Computed values

crystal; symmetry; system; functional; remark; highest phonon wavenumber at q = 0 (without LO–TO splitting) [cm⁻¹]; experiment
W3Se4Te2; P-3m1; on the lattice of Zr3Se4Te2; r2SCAN+rVV10; without LO-TO splitting; 196; -
orthorhombic V5Pt; Cmmm; -; r²SCAN; without LO-TO splitting; 299; -
trigonal TaWMo2S8; P3m1; -; GFN1-xTB (tight binding); "doubtful: it relaxed to a cell whose proportions differ from the given one's by over 8%; without LO-TO splitting"; 441; -
InGeTe2; R-3m; -1% uniaxial strain along [1-100]; PET-OMat-S (machine-learned potential); without LO-TO splitting; 154; -
rhombohedral RuPt2Al4; R-3m; +2% axial strain along [0001] at fixed cross-section; r²SCAN; without LO-TO splitting; 338; -
orthorhombic MgScNO; Pmma; -; HSE; without LO-TO splitting; 596; -
stannite-type Cu2CdGeTe4; -; -1.6% [001] uniaxial strain; PET-OMat-S+D3(BJ) (machine-learned potential); without LO-TO splitting; 229; -
chalcopyrite AgGaSe2; -; at p = 1.5 GPa; GGA-PBEsol; without LO-TO splitting; 246; AgGaSe2 (I-42d) at ambient pressure: highest zone-centre phonon 252.1 cm⁻¹ (polarised infrared spectroscopy)
cubic YAu2Al; Fm-3m; constrained to the YAu2In lattice; HSE; without LO-TO splitting; 166; -
rhombohedral Mg2In3; R-3m; -; HSE; without LO-TO splitting; 226; -
Ruddlesden–Popper Sr4Ti3O10; -; (001) in-plane biaxial strain of +1%, no out-of-plane cell relaxation; GGA-PBEsol; without LO-TO splitting; 725; -
trigonal SrIrRhO6; P312; -; GGA-PBEsol; without LO-TO splitting; 662; -